Task: estimate the revPBE+D3 result for η-TiNi3.
Answer: effective isotropic shear modulus μ 118 GPa, isotropic Young's modulus 300 GPa, effective isotropic Poisson ratio 0.272, C11 391 GPa, C12 148 GPa and C13 118 GPa

Task: estimate the rVV10 result for TiOCl (space group Pmmn).
Answer: effective isotropic shear modulus μ 32.2 GPa, isotropic Young's modulus 78.3 GPa, effective isotropic Poisson ratio 0.217, C11 150 GPa, C12 14.4 GPa and C13 20.4 GPa

Task: estimate the rVV10 result for rhombohedral Bi (space group R-3m).
Answer: effective isotropic shear modulus μ 14.6 GPa, isotropic Young's modulus 38.1 GPa, effective isotropic Poisson ratio 0.309, C11 70.3 GPa, C12 23.3 GPa and C13 23.0 GPa
Measurements on Bi (R-3m) find a shear modulus of 12 GPa (static), a Young's modulus of 31.7 GPa (in tension), a Poisson's ratio of 0.33 (293 K, isotropic solid), a C11 of 62.8 GPa (single crystal, 298 K), a C12 of 24.4 GPa (single crystal, ultrasonic pulse echo) and a C13 of 24.7 GPa (single crystal, ultrasonic pulse echo).

Q: What does r2SCAN+D3 give for perovskite SmScO3?
A: The effective isotropic shear modulus μ is 91.1 GPa, the isotropic Young's modulus is 234 GPa, the effective isotropic Poisson ratio is 0.285, the C11 is 318 GPa, the C12 is 124 GPa and the C13 is 136 GPa.